1. gray selenium (Se), +0.8% biaxial strain in the (0001) plane: PBE+D3(BJ) (remark: doubtful) static dielectric constant 24; vs measured: unstrained Se (hexagonal (grey, metallic), P3121): static permittivity 8.5 (at 3.3 cm wavelength)
2. calcium titanium trioxide [P4mm, #99]: DFT-r2SCAN (remark: doubtful: two programs disagree under PBEsol) static dielectric constant 45; vs measured: CaTiO3 (perovskite, Pnma): static permittivity 160 (ceramic, 298 K)
3. Mg₂CdZnO₄ [Pm, #6]: DFT-PBE (remark: doubtful) static dielectric constant 8
4. GaAl2P3 [Imm2], on the lattice of GaAl2As3: DFT-PBEsol static dielectric constant 13
5. NaAgCl₂ [P4/mmm, #123]: DFT-PBEsol static dielectric constant 9
6. magnesium monoxide: r2SCAN+D3(BJ)-ATM static dielectric constant 9; vs measured: static permittivity 9.65 (298 K, dielectric measurement)
7. titanium(IV) oxide [P4₂/mnm, #136], on the lattice of GeO2: DFT-PBE static dielectric constant 103; vs measured: unstrained TiO2 (rutile, P42/mnm): static permittivity 114 (powder state)
8. RbCl [Pm-3m], -1.2% biaxial strain in the (110) plane: DFT-PBEsol static dielectric constant 7; vs measured: unstrained RbCl (Fm-3m): static permittivity 5 (at 2 MHz)
9. MgZnO₂ [P4/mmm, #123], -0.8% uniaxial strain along [110]: DFT-PBE static dielectric constant 18
10. rhombohedral lanthanum oxide fluoride: DFT-PBEsol static dielectric constant 14
11. ZnSnCl₆ [R3̄, #148]: DFT-PBE static dielectric constant 24
12. Zn₃S₂Se [P3m1, #156]: DFT-PBEsol static dielectric constant 10
13. InGaO3 [R32]: DFT-PBE static dielectric constant 16
14. vacancy-ordered double perovskite cesium hexachlorotellurate(IV), -1% uniaxial strain along [110]: DFT-PBEsol static dielectric constant 7
15. AlN [F-43m], -2% uniaxial strain along [001]: DFT-r2SCAN static dielectric constant 8; vs measured: AlN (F-43m): static permittivity 8.07 (film, from the ellipsometric dielectric function)
16. Sc2InN3 [P-3m1], +2% uniaxial strain along [0001], other dimensions held: DFT-r2SCAN static dielectric constant 46